DFT results

Crystal  Symmetry  System  Method  Remark  Calculated E_gap [eV]  measured
Ag1 In5  I4/mcm  under an applied pressure of 1 GPa  HSE06 hybrid DFT  -  0.00  -
2Ha-TaSe2  -  -3% [11-20] uniaxial strain, lateral dimensions fixed  HSE06+D3(BJ)  -  0.00  unstrained TaSe2 (2H, P63/mmc): band gap = 0 eV (a metal, no gap)
AuAg2Sb4  C2/m  -  DFT (PBEsol)  -  0.00  -
Au1 Cu1 Fe2 O4  P-6m2  using the AgCuFe2O4 cell parameters  r2SCAN meta-GGA  doubtful: a control may not isolate what it is meant to, or may not be quite as described  0.00  -
Se3 Ti2  R-3m  -  GFN1-xTB (tight binding)  -  0.00  -
In4NPSb2  P3m1  on the lattice of In4NPAs2  HSE06 hybrid DFT  -  0.00  -
Ca1 O9 Sn3 Sr2  Pm  -  HSE06 hybrid DFT  -  3.72  -
Fe3Co2Al3  R3m  at 12 GPa  DFT (PBEsol)  -  0.00  -
In2 Te1  Fmm2  applied [100]–[010] shear of +5.4%  PBEsol+D3(BJ)  -  0.00  -
Ca1 In7 Ir2  I4/mmm  -  HSE06 hybrid DFT  -  0.00  -
Al2Ge2O7  C2/c  -  HSE06 hybrid DFT  -  5.62  -
ordered MgSb0.5As1.5  Cmc21  under an applied pressure of 1.5 GPa  M08-HX  -  3.12  -
1T-PtS2  -  applied [1-100]–[0001] shear of +1.12%  DD-PBE0  -  0.99  unstrained PtS2 (P-3m1): band gap = 0.95 eV
Cu1 Rb1 Si2  P42/mmc  -  HSE06 hybrid DFT  -  1.28  -
Ag1 Cu3 In2 Ni2  R3m  -  PBEsol+DMFT  -  0.00  -
C6H11AuCl2S3  P212121  -  HSE06+D3  -  4.65  -
Al1 O4 W1  Cm  -  DFT (PBEsol)  -  0.00  -
Ta8 W1  I4/mmm  applied [100]–[001] shear of +1.8%  DFT (PBEsol)  -  0.00  -
Pt2 S3 Se3 Ti1  P3m1  using the HfPt2S3Se3 cell parameters  DFT-LDA  -  0.00  -
CuPd4Se  C2/m  -  HSE06 hybrid DFT  -  0.00  -
Ni1 Pd2  I4/mmm  ferromagnetic  HSE03  -  0.00  -
Ba2SO  Pnnm  -  r2SCAN meta-GGA  -  2.49  -
Ge1 Hf4 Si2 Zn1  P-6m2  -  HISS  -  0.00  -
Ba1 O3 W1  Pm-3m  using the SrWO3 cell parameters  DFT (PBEsol)  -  0.00  -
Hf1 Sn1 Ta1 Te6  P3m1  +1% strain applied along the [11-20] axis  HSE06+D3(BJ)  -  0.00  -
Ba1 Se3 Ti1  P3m1  -  HSE06 hybrid DFT  -  1.17  Ba1 Se3 Ti1 (P31c): band gap = 0.2 eV (lowest absorption edge in polarised infrared transmission)
Y2TiPd6  P6/mmm  -  r2SCAN meta-GGA  -  0.00  -
I6 K2 Mg1 Pb1  Fm-3m  -  DD-r²SCANH  -  3.65  -
Cu2 F4 O2 Ru1  C2/m  using the RuAg2O2F4 cell parameters  HSE06 hybrid DFT  -  1.35  -
C1 Ge1 Si4  P3m1  -  HSE06 hybrid DFT  -  0.00  -
Au1 La1 O4 Ti1  P4/nmm  under an applied pressure of 9 GPa  MGGAC  doubtful: so small a gap may close between the k-points  0.02  -
Au1 F6 Ga1 Na2  C2/m  using the Ag2AuGaF6 cell parameters  DFT-LDA  -  2.20  -